cinnabar-type HgSe by r2SCAN -> lattice parameter a 4.414 angstrom, cell parameter along the c axis 9.902 angstrom, theoretical density 8.336 g/cm3, mean nearest-neighbour distance 2.516 angstrom, shortest interatomic distance d<sub>min</sub> 2.516 angstrom; vs measured: HgSe (F-43m): density = 8.25 g/cm³ (300 K)
(010)-oriented Sc<sub>3</sub>In<sub>2</sub>GaN<sub>6</sub> surface (C2/m), t<sub>film</sub> = 14.4 Å by PBEsol -> surface energy 2.1 J/m²
(010)-oriented Ta<sub>2</sub>W<sub>3</sub>Mo surface (Cmm2), t<sub>film</sub> = 9.1 Å by PBEsol -> density of electronic states g(E) within roughly 0.2 eV on either side of the Fermi level 0.737 states/eV per atom
CdZnO<sub>2</sub> (P3m1), neutral interstitial Zn, 36-site supercell, all Δμ = 0 relative to the elemental phases by PBE -> defect formation enthalpy ΔH<sub>f</sub> 1.2 eV
6H-ZnS, neutral S monovacancy (site 1 of 3), 36-site supercell by PBEsol -> theoretical maximum gap around the Fermi energy 2.019 eV, theoretical energy of the lowest unoccupied state relative to the highest occupied state 2.019 eV; vs measured: undoped ZnS (6H, P63mc): band gap = 3.84 eV
(11-20)-oriented La<sub>2</sub>CCl surface (R-3m), t<sub>film</sub> = 3.8 Å by PBEsol -> surface energy 0.8 J/m²
WSSe (R3m), two-dimensional structure, N = 2 layers by HSEsol -> theoretical E<sub>gap</sub> 1.5 eV; vs measured: WSSe (R3m): optical gap = 1.84 eV (film, 1 layer, photoluminescence band centre)
Cd<sub>5</sub>SeTe<sub>4</sub> (R3m), As-on-Te substitution (site 1 of 4), 1-in-16 replacement by PBE -> ΔE<sub>sub</sub> 1.5 eV
TiSnSe<sub>4</sub> (P2/m) by PBE+D3(BJ) -> lattice parameter a 5.823 angstrom, b-axis length 3.641 angstrom, cell parameter along the c axis 6.606 angstrom, theoretical density 5.719 g/cm3, mean nearest-neighbour distance 2.596 angstrom, lattice parameter β (conventional cell) 90.28 °
(11-20)-oriented Pb<sub>2</sub>SSe surface (R-3m), t<sub>film</sub> = 10.8 Å by PBEsol -> electron affinity (EA) 4.4 eV
TiO<sub>2</sub> (Pnma) by PET-MAD-S 1.6 (machine-learned potential) -> mean atomic volume 16 Å³ per atom; vs measured: TiO2 (P42/mnm): volume = 10.39 Å³/atom (diffraction)
MoTi3CN (Imm2), (010) face, 6.3 Å slab by PBEsol -> surface energy 2.2 J/m²
GeSe<sub>2</sub> (P-3m1) by PBE+D3(BJ) -> lattice parameter a 3.603 angstrom, cell parameter along the c axis 5.920 angstrom, theoretical density 5.753 g/cm3, mean nearest-neighbour distance 2.575 angstrom, average layer spacing d<sub>avg</sub> 5.920 angstrom; vs measured: GeSe2 (layered, α-GeS2 type, P21/c): density = 4.39 g/cm³
Pb<sub>3</sub>CdSe<sub>4</sub> (R-3m), Bi-on-Pb substitution (site 1 of 2), 1-in-12 replacement by PET-OMat-S (machine-learned potential) -> ΔE<sub>sub</sub> 0.6 eV
(010)-oriented Pt<sub>3</sub>Ge surface (C2/m), t<sub>film</sub> = 7.8 Å by PBE (remark: doubtful: it includes the strain energy of another functional's geometry) -> surface energy 1.7 J/m²
(11-20)-oriented NaGeN surface (P6<sub>3</sub>mc), t<sub>film</sub> = 7.8 Å by PBE -> mean nearest-neighbour distance 2.086 angstrom, z<sub>max</sub> − z<sub>min</sub> of the slab's atomic positions 7.638 angstrom, shortest interatomic distance d<sub>min</sub> 1.833 angstrom
ScGeSbTe<sub>4</sub> (R3m) by r2SCAN+rVV10 -> density of electronic states g(E) within roughly 0.4 eV on either side of the Fermi level 0.123 states/eV per atom
Si<sub>4</sub>Ge<sub>3</sub>C (P-43m) by revTPSS -> theoretical E<sub>gap</sub> 0.0 eV
(001)-oriented Ge<sub>2</sub>Si surface (Cmcm), H-terminated 13.1 Å slab by PBE -> electron affinity (EA) 4.0 eV
GeCr<sub>2</sub>SiSe<sub>6</sub>, Fe-on-Si substitution in a sheet, 1-in-4 replacement by PBE -> lattice parameter a 6.340 angstrom, thickness d from the bottommost to the topmost atom 3.357 angstrom, ⟨d⟩ from the doped site to its 4 NNs 2.337 angstrom, per-atom area change ΔA/A<sub>0</sub> 0.626 %
(10-10)-oriented NiAs-type CrSb surface (P6<sub>3</sub>/mmc), t<sub>film</sub> = 13.9 Å by LDA -> theoretical E<sub>gap</sub> 0.0 eV; vs measured: bulk CrSb (P63/mmc): band gap = 0 eV (metallic, no gap)
(100)-oriented LaPd<sub>2</sub>Ge<sub>2</sub> surface (I4/mmm), t<sub>film</sub> = 6.5 Å by PBEsol -> density of electronic states g(E) within roughly 0.2 eV on either side of the Fermi level 0.863 states/eV per atom
(0001)-oriented Mn<sub>3</sub>Ir surface (P6<sub>3</sub>/mmc), t<sub>film</sub> = 8.0 Å by PBEsol (remark: doubtful) -> surface energy 3.0 J/m²
Ge<sub>3</sub>Sn<sub>3</sub>N<sub>8</sub> (P-6) by PBEsol -> heat of formation 0.1 eV per atom